DFT results

PBEsol run on Ga2AlAs2Sb (space group P3m1), (11-20) facet, 4.2 Å film finished: calculated band gap = 1.46 eV
HSE06@PBE run on BaCaSn2O6 (space group P4/mmm) finished: calculated band gap = 3.43 eV
PW91 run on MgZnSnO4 (space group Imma) finished: calculated band gap = 0.88 eV
vdW-DF run on NaBiAsBr (space group R3m) finished: calculated band gap = 0.96 eV
B3LYP run on ZrHf2SiO8 (space group Pmmm) finished: calculated band gap = 3.88 eV
HSE06 run on SnGeTe2 (space group Cm) finished: calculated band gap = 0.49 eV
PBEsol run on Zr2PtZn (space group P4mm) finished: calculated band gap = 0.00 eV
PBEsol run on RuRh (space group C2/m), (001) surface, 4.1 Å film finished: calculated band gap = 0.00 eV
HSE06@PBE run on Mg3Cd3S3Te2Se (space group P31m), (10-10) facet, 19.5 Å film finished: calculated band gap = 2.24 eV
r2SCAN run on CsAlBr4 (space group Pnma), (100) facet, 12.6 Å film finished: calculated band gap = 5.08 eV
revPBE run on GaAl3Sb2As2 (space group Amm2) finished: calculated band gap = 0.53 eV
PBE run on cubic BAs (space group F-43m) finished: calculated band gap = 1.20 eV [measured: band gap 1.81 eV (cubic)]
HSE06 run on GaAl2As3 (space group I-4m2), (100) facet, 10.1 Å film finished: calculated band gap = 1.38 eV
LDA run on diamond-cubic Ge (space group Fd-3m) finished: calculated band gap = 0.29 eV
PBE0@PBE run on body-centered tetragonal ZnO, (100) facet, 5.6 Å film finished: calculated band gap = 4.05 eV [measured: bulk ZnO (hexagonal): band gap 3.2 eV (300 K, direct)]
PBE+D3(BJ) run on beta-Si3N4 (space group P63/m) finished: calculated band gap = 4.31 eV [measured: Si3N4 (Fd-3m): band gap 4.85 eV (powder, soft X-ray emission and absorption)]
HSE06 run on Al2PAs (space group Cm) finished: calculated band gap = 2.09 eV
vdW-DF-cx run on NbWSe4 (space group Cm), sheet, 1 layer finished: calculated band gap = 0.00 eV
LDA run on Ir2PdNi3Si3 (space group Amm2) finished: calculated band gap = 0.00 eV
HSE06@PBE run on Sb4Se3Te3 (space group Cm) finished: calculated band gap = 0.22 eV [measured: Sb2Se1.5Te1.5 (alloy): optical gap 0.09 eV (optical properties)]
PBEsol run on NaO3Cl (space group P2_1/m) finished: calculated band gap = 5.08 eV
HSE06 run on TiSiC2 (space group R3m), (11-20) facet, 4.8 Å film finished: calculated band gap = 0.85 eV
HSE06@PBE run on In2SeS (space group R3m), sheet, 1 layer finished: calculated band gap = 2.45 eV
r2SCAN run on Al5P2As3 (space group I-4m2) finished: calculated band gap = 1.76 eV
HSE06@PBE run on AlTaO4 (space group I4_1md) finished: calculated band gap = 4.58 eV
HSEsol run on PbSnBr6 (space group R3), 2D sheet, 2 layers finished: calculated band gap = 2.52 eV
PBE run on ScZrCu2 (space group P4/mmm) finished: calculated band gap = 0.00 eV
PBE run on GdCl3 (space group P63/m), (0001) surface, 4.1 Å film finished: calculated band gap = 2.51 eV
PBE0@PBE run on zinc-blende CdSe (space group F-43m) finished: calculated band gap = 2.10 eV [measured: band gap 1.7 eV (sphalerite, 300 K, direct)]
WC run on YSe (space group Immm) finished: calculated band gap = 0.00 eV [measured: YSe (Fm-3m): band gap 0 eV (a metal, no gap)]
revPBE+D3(BJ) run on SrAg2As2 (space group P4/nmm) finished: calculated band gap = 0.00 eV
HSE06@PBE run on Na8Tl2Cl3F5Br2 (space group Pm) finished: calculated band gap = 2.53 eV